r²SCAN gives orthorhombic KInSe (Pmn2$_1$) a high-frequency dielectric constant ε$_∞$ (r2SCAN) of 6.27. r²SCAN predicts that rhombohedral W$_4$Mo$_3$Te$_6$S$_8$ (R3) has a high-frequency dielectric constant ε$_∞$ (r2SCAN) of 12.44. r²SCAN gives orthorhombic germanium(IV) sulfide (Pmc2$_1$) a high-frequency dielectric constant ε$_∞$ (r2SCAN) of 5.31. r²SCAN gives monoclinic Cu$_3$In$_2$AlO$_6$ (C2/m) a high-frequency dielectric constant ε$_∞$ (r2SCAN) of 5.06. r²SCAN gives monoclinic YDS (P2$_1$/m) a high-frequency dielectric constant ε$_∞$ (r2SCAN) of 3.10. r²SCAN predicts that orthorhombic silicon dioxide (Ibam) has a high-frequency dielectric constant ε$_∞$ (r2SCAN) of 2.34. Measurements on SiO2 (α-quartz, P3121) find an electronic permittivity of 2.4. r²SCAN gives orthorhombic SrTa$_2$Si$_4$O$_{14}$ (Amm2) a high-frequency dielectric constant ε$_∞$ (r2SCAN) of 2.77. r²SCAN predicts that Bi2O3 (C2/c) has a high-frequency dielectric constant ε$_∞$ (r2SCAN) of 5.46. r²SCAN gives hexagonal W$_3$MoSe$_8$ (P$\bar{6}$m2) a high-frequency dielectric constant ε$_∞$ (r2SCAN) of 12.37. r²SCAN gives tetragonal CdIn$_2$SnP$_4$ (I$\bar{4}$) a high-frequency dielectric constant ε$_∞$ (r2SCAN) of 10.35. r²SCAN predicts that monoclinic Be$_2$B$_2$O$_5$ (Cc) has a high-frequency dielectric constant ε$_∞$ (r2SCAN) of 2.96. r²SCAN gives orthorhombic lead bromofluoride (Pnma) a high-frequency dielectric constant ε$_∞$ (r2SCAN) of 4.63. r²SCAN gives orthorhombic RbBiO$_2$ (Pbcm) a high-frequency dielectric constant ε$_∞$ (r2SCAN) of 3.64. r²SCAN predicts that Cs2Ag2Cu2TaVTe8 (P2) has a high-frequency dielectric constant ε$_∞$ (r2SCAN) of 6.11. r²SCAN predicts that Sr3LaP3 (R3c) has a high-frequency dielectric constant ε$_∞$ (r2SCAN) of 8.58. r²SCAN gives wurtzite carborundum a high-frequency dielectric constant ε$_∞$ (r2SCAN) of 6.57. Measurements on it find an electronic permittivity of 6.51 (in the basal plane, long-wavelength limit of Cauchy fit to measured indices). r²SCAN gives trigonal Nb(BO$_3$)(TeO$_3$) (P3) a high-frequency dielectric constant ε$_∞$ (r2SCAN) of 4.77. r²SCAN gives GaSCl (P213) a high-frequency dielectric constant ε$_∞$ (r2SCAN) of 3.62. r²SCAN predicts that open-framework elemental silicon (Si24) has a high-frequency dielectric constant ε$_∞$ (r2SCAN) of 11.38. As measured, Si (Fd-3m) has an electronic permittivity of 12 (rounded value). r²SCAN gives tetragonal BeB$_2$O$_4$ (I$\bar{4}$) a high-frequency dielectric constant ε$_∞$ (r2SCAN) of 2.98. r²SCAN gives orthorhombic InGeSiP (Pmm2) a high-frequency dielectric constant ε$_∞$ (r2SCAN) of 11.83. r²SCAN gives Dy2O3 (P-3m1) a high-frequency dielectric constant ε$_∞$ (r2SCAN) of 4.16. Experimentally, Dy2O3 (Ia-3) has an electronic permittivity of 3.42 (optical region, evaporated thin film). r²SCAN predicts that monoclinic antimony telluride iodide (C2/m) has a high-frequency dielectric constant ε$_∞$ (r2SCAN) of 10.53. r²SCAN predicts that Hg2GeSe4 (P-42m) has a high-frequency dielectric constant ε$_∞$ (r2SCAN) of 8.80. r²SCAN predicts that rhombohedral Mg$_4$Si$_3$As$_6$Te (R3) has a high-frequency dielectric constant ε$_∞$ (r2SCAN) of 8.36. r²SCAN gives rhombohedral LiTaO$_2$ (R3m) a high-frequency dielectric constant ε$_∞$ (r2SCAN) of 7.27. r²SCAN predicts that orthorhombic Li$_2$CaH$_4$ (Pnma) has a high-frequency dielectric constant ε$_∞$ (r2SCAN) of 3.75. r²SCAN predicts that tetragonal CuBe$_2$AlS$_4$ (I$\bar{4}$) has a high-frequency dielectric constant ε$_∞$ (r2SCAN) of 5.49. r²SCAN gives rhombohedral C3S a high-frequency dielectric constant ε$_∞$ (r2SCAN) of 3.04. r²SCAN gives trigonal LiBaAlSb$_2$ (P3m1) a high-frequency dielectric constant ε$_∞$ (r2SCAN) of 12.78. r²SCAN gives rhombohedral CaMgS$_2$ (R$\bar{3}$m) a high-frequency dielectric constant ε$_∞$ (r2SCAN) of 4.80. r²SCAN predicts that β-disodium disulfide (P6$_3$/mmc) has a high-frequency dielectric constant ε$_∞$ (r2SCAN) of 3.79.